{"compound": "La3LuO6", "space_group": "Pm", "system": "neutral La vacancy (site 2 of 3), 30-atom cell", "method": "DD-r2SCANH", "remark": "doubtful", "computed width of the largest electronic gap close to EF [eV]": 2.649, "total magnetic moment per cell [μ_B]": 3}
{"compound": "ZnBi2O4", "space_group": "C2/m", "system": "Pb substituting for Bi, 1 in 8", "method": "LDA", "remark": "doubtful: the cell's symmetry or starting geometry may have kept it from a lower structure", "computed width of the largest electronic gap close to EF [eV]": 1.583, "computed ε(lowest unoccupied) − ε(highest occupied) [eV]": 0.000}
{"compound": "monoclinic indium aluminum phosphide In2Al3P5", "space_group": "Cm, no. 8", "method": "PBE0", "computed width of the largest electronic gap close to EF [eV]": 2.529, "computed ε(lowest unoccupied) − ε(highest occupied) [eV]": 2.529}
{"compound": "orthorhombic magnesium zinc oxide Mg5Zn3O8", "space_group": "F222, no. 22", "method": "HSE06", "computed width of the largest electronic gap close to EF [eV]": 4.549, "computed ε(lowest unoccupied) − ε(highest occupied) [eV]": 4.549}
{"compound": "tetragonal CdCu2GeTe4", "space_group": "I-42m, no. 121", "method": "SOGGA", "computed width of the largest electronic gap close to EF [eV]": 0.204, "computed ε(lowest unoccupied) − ε(highest occupied) [eV]": 0.000}
{"compound": "orthorhombic magnesium cadmium zinc oxide MgCdZn2O4", "space_group": "Cmmm, no. 65", "system": "neutral Cd monovacancy, 32-atom host supercell", "method": "HSE06", "computed width of the largest electronic gap close to EF [eV]": 2.164, "computed ε(lowest unoccupied) − ε(highest occupied) [eV]": 0.000, "total magnetic moment per cell [μ_B]": 2, "largest local magnetic moment (spin contribution) [μ_B]": 0.196}
{"compound": "ferroelectric NbLiO3", "method": "optB88-vdW", "computed width of the largest electronic gap close to EF [eV]": 3.633, "computed ε(lowest unoccupied) − ε(highest occupied) [eV]": 3.633, "measured": "optical gap 3.81 eV (optical absorption)"}
{"compound": "monoclinic EuI2", "method": "HISS", "computed width of the largest electronic gap close to EF [eV]": 3.914, "computed ε(lowest unoccupied) − ε(highest occupied) [eV]": 3.914, "largest local magnetic moment (spin contribution) [μ_B]": 6.982}